Formula & Space group & System & Method & Remark & Result & measured \\
\hline
SnSi$_6$C & Pm & -0.75% isotropic strain within the (100) plane & GGA-PBEsol & doubtful & lowest optical phonon frequency at Γ (imaginary shown as negative) 41.93 cm^-1 & - \\
ScTiPt2 & P4/mmm & - & GGA-PBEsol & without LO-TO splitting & ω$_{max}$(Γ) 255 cm^-1 & - \\
Tl$_3$NbS$_4$ & I$\bar{4}$3m & - & GGA-PBEsol & - & lowest optical phonon frequency at Γ (imaginary shown as negative) 28.26 cm^-1; average ε$_∞$ 7.665; static refractive index n(0) averaged over directions 2.769; Δn (n$_e$ − n$_o$) 0.000 & - \\
CdGe$_2$I$_6$ & C2/m & - & rVV10 & - & compression modulus 20 GPa & - \\
ScCuSSe & C2/m & - & HISS & doubtful & average electron effective mass 0.84 m0 & - \\
ordered SrSn$_2$Te$_{2.5}$S$_{0.5}$ & C2/m & - & r2SCAN meta-GGA & - & average electron effective mass 0.16 m0 & - \\
LaYCo & Immm & - & GGA-PBEsol & - & computed E$_g$ 0.00 eV & - \\
ordered Ga$_{0.5}$Al$_{0.5}$BP$_2$ & Amm2 & -3% isotropic strain within the (001) plane & HSE06 hybrid DFT & - & first-shell P bond distance (max.) 2.293 Å; lattice strain Δd/d$_0$ of the (001) planes 1.751 % & - \\
ScInGaN$_3$ & P3m1 & under 12 GPa & PET-MAD-S 1.6 (machine-learned potential) & - & lattice thermal conductivity (κ$_{xx}$ + κ$_{yy}$ + κ$_{zz}$)/3 at room temperature 11.17 W/(m·K); lattice thermal conductivity perpendicular to the c axis at room temperature 11.38 W/(m·K); lattice contribution to the c-axis thermal conductivity at room temperature 10.75 W/(m·K); isotropic average of the lattice thermal conductivity tensor at room temperature in the absence of isotopic disorder 11.21 W/(m·K) & - \\
Y$_2$GeS & R$\bar{3}$m & - & PET-OMat-S (machine-learned potential) & without LO-TO splitting & ω$_{max}$(Γ) 234 cm^-1 & - \\
NiAs-type palladium monotelluride & - & +0.5% isotropic strain within the (0001) plane & r2SCAN meta-GGA & - & mean density of states in a window of roughly ±0.2 eV centred on E$_F$ 0.516 states/eV per atom; average Fermi velocity 5.810 10⁵ m/s; strain energy 0.513 meV/atom; average of the two in-plane principal stresses (tension taken as positive) 0.794 GPa & - \\
CdAlAsSe & R3m & - & M06-2X & - & computed E$_g$ (direct) 4.245 eV & - \\
SrYCuSe$_3$ & Cmcm & - & HSE06 hybrid DFT & - & density 5.373 g/cc; average nearest-neighbor distance ⟨d$_{NN}$⟩ 2.643 Å; a 4.094 Å; unit-cell parameter b 13.57 Å; c 10.62 Å; average nearest-neighbor distance at the 6-coordinate Sr site 3.167 Å & - \\
Pd4GeSi & P4mm & - & PET-OMat-S (machine-learned potential) & - & E$_f$ -0.55 eV/atom & - \\
Ga4AlPSb4 & R3m & - & HISS & - & volume per atom 26.7 Å³/atom & - \\
ordered Mg$_{0.5}$Hg$_{0.5}$S & R$\bar{3}$m & - & WC & without LO-TO splitting & ω$_{max}$(Γ) 384 cm^-1 & - \\
ordered ZnSe$_{0.2}$Te$_{0.8}$ & R3m & - & GGA-PBEsol & - & E$_f$ -0.44 eV/atom & - \\
bcc tantalum metal & - & [111] axis strained by +2.4%, remaining dimensions unchanged & GGA-PBEsol & - & resistivity–mean free path product in the basal plane 4.229 10⁻¹⁶ Ω m²; product of resistivity and electron mean free path along the c direction 4.153 10⁻¹⁶ Ω m²; strain energy 9.128 meV/atom; axial stress under uniaxial loading (tensile positive) 6.724 GPa & - \\
Au$_3$AgZn$_4$ & R$\bar{3}$m & [0001]–[11$\bar{2}$0] shear strain: +1.12% & GGA-PBEsol & - & mean density of states in a window of roughly ±0.2 eV centred on E$_F$ 0.237 states/eV per atom; strain energy 0.091 meV/atom; shear component of the stress tensor 0.215 GPa & - \\
Hf$_2$Nb$_7$ & C2/m & - & PET-OMat-S (machine-learned potential) & - & Hill-averaged shear modulus G$_H$ 25.30 GPa; Hill Young's modulus E$_H$ 71.66 GPa; highest phonon frequency at q = 0 for the cell used in the calculation 177.5 cm^-1; ν$_H$ 0.416; longitudinal wave speed c$_L$ in a polycrystal 4.254 km/s; S-wave velocity of the polycrystalline material 1.612 km/s & - \\
AgAl$_4$Si & R$\bar{3}$m & - & HSE06 hybrid DFT & doubtful: it includes the strain energy of another functional's geometry & E$_f$ 0.07 eV/atom & - \\
CuAu-ordered CuInS2 & P-4m2 & -1.5% biaxial strain in the (110) plane & HSE06 hybrid DFT & - & a 3.957 Å; c 5.440 Å; density 4.729 g/cc; average nearest-neighbor distance ⟨d$_{NN}$⟩ 2.368 Å; smallest first-neighbour distance of indium 2.473 Å; first-shell In bond distance (max.) 2.473 Å & unstrained CuInS2 (chalcopyrite, I-42d): density = 4.75 g/cm³; unstrained CuInS2 (P-4m2): a = 3.932, c = 5.498 Å (single crystal, single-crystal X-ray diffraction) \\
Zr$_2$CrFe$_3$ & R$\bar{3}$m & - & HSE06 hybrid DFT & not the ground state; doubtful & volume per atom 16.7 Å³/atom & - \\
NiCu$_3$Ag$_2$ & P$\bar{3}$m1 & [0001] axis strained by +2%, remaining dimensions unchanged & PET-OMAD-S (machine-learned potential) & without LO-TO splitting & ω$_{max}$(Γ) 256 cm^-1 & - \\